compound	space group	theory	remark	result	expt.
TcFeOsGe	F-43m	r2SCAN	-	maximum local magnetic moment 2.94 Bohr magnetons; volume magnetization μ0M 0.00 T; absolute spin polarisation at the Fermi level 0.0 %; min(E_non-FM) − EFM -20 meV per magnetic atom	-
EuS2	#14	r2SCAN	-	maximum local magnetic moment 6.44 Bohr magnetons; volume magnetization μ0M 1.10 T; absolute spin polarisation at the Fermi level 85 %; min(E_non-FM) − EFM 12 meV per magnetic atom	-
PdCl3	Immm	r2SCAN+rVV10	-	maximum local magnetic moment 0.07 Bohr magnetons; volume magnetization μ0M 0.02 T; absolute spin polarisation at the Fermi level 57 %; min(E_non-FM) − EFM -5 meV per magnetic atom	-
Mg2MnCrTe4	C2	r2SCAN+rVV10	the magnetic order is undecided	maximum local magnetic moment 4.36 Bohr magnetons; volume magnetization μ0M 0.05 T	-
Sc2Mo3Sn4	#71	r2SCAN	-	maximum local magnetic moment 0.11 Bohr magnetons; volume magnetization μ0M 0.01 T; absolute spin polarisation at the Fermi level 0.0 %	-
L10 FePd	-	r2SCAN	-	maximum local magnetic moment 3.26 Bohr magnetons; volume magnetization μ0M 1.49 T; absolute spin polarisation at the Fermi level 59 %; min(E_non-FM) − EFM 88 meV per magnetic atom	ordered moment 3.01 μB (for Fe, extrapolated from room temperature to 0 K, by neutron diffraction); FePd (L1_0, P4/mmm): saturation magnetisation 1.382 T (298 K)
TiCo2Ni	#123	r2SCAN	-	maximum local magnetic moment 1.36 Bohr magnetons; volume magnetization μ0M 0.46 T; absolute spin polarisation at the Fermi level 88 %	-
CaCu5-type YNi5	-	r2SCAN	-	maximum local magnetic moment 0.51 Bohr magnetons; volume magnetization μ0M 0.28 T; absolute spin polarisation at the Fermi level 52 %; min(E_non-FM) − EFM 25 meV per magnetic atom	-
HfCrSi	#62	r2SCAN	-	maximum local magnetic moment 2.52 Bohr magnetons; volume magnetization μ0M 0.00 T; absolute spin polarisation at the Fermi level 0.0 %; min(E_non-FM) − EFM -220 meV per magnetic atom	-
CuCoMn2O6	R3	r2SCAN+U	-	maximum local magnetic moment 2.74 Bohr magnetons; volume magnetization μ0M 0.24 T; absolute spin polarisation at the Fermi level 100 %; min(E_non-FM) − EFM -30 meV per magnetic atom	-
TlFeF4	#123	r2SCAN	-	maximum local magnetic moment 3.95 Bohr magnetons; volume magnetization μ0M 0.00 T; min(E_non-FM) − EFM -157 meV per magnetic atom	-
TiZn7	#225	r2SCAN	the magnetic order is undecided	maximum local magnetic moment 0.23 Bohr magnetons; volume magnetization μ0M 0.03 T; absolute spin polarisation at the Fermi level 37 %; min(E_non-FM) − EFM 2 meV per magnetic atom	-
K3PtH6	R-3m	r2SCAN	-	maximum local magnetic moment 0.03 Bohr magnetons; volume magnetization μ0M 0.07 T; absolute spin polarisation at the Fermi level 12 %	-
KTcO3	Pm-3m	r2SCAN	-	maximum local magnetic moment 0.70 Bohr magnetons; volume magnetization μ0M 0.00 T; absolute spin polarisation at the Fermi level 0.0 %; min(E_non-FM) − EFM -33.1 meV per magnetic atom	-
BaMgTa2O6	#146	r2SCAN	the magnetic order is undecided	maximum local magnetic moment 0.18 Bohr magnetons; volume magnetization μ0M 0.07 T; absolute spin polarisation at the Fermi level 16 %; min(E_non-FM) − EFM 0.0 meV per magnetic atom	-
TaVH3	#67	r2SCAN	-	maximum local magnetic moment 0.89 Bohr magnetons; volume magnetization μ0M 0.00 T; absolute spin polarisation at the Fermi level 0.0 %; min(E_non-FM) − EFM -35 meV per magnetic atom	-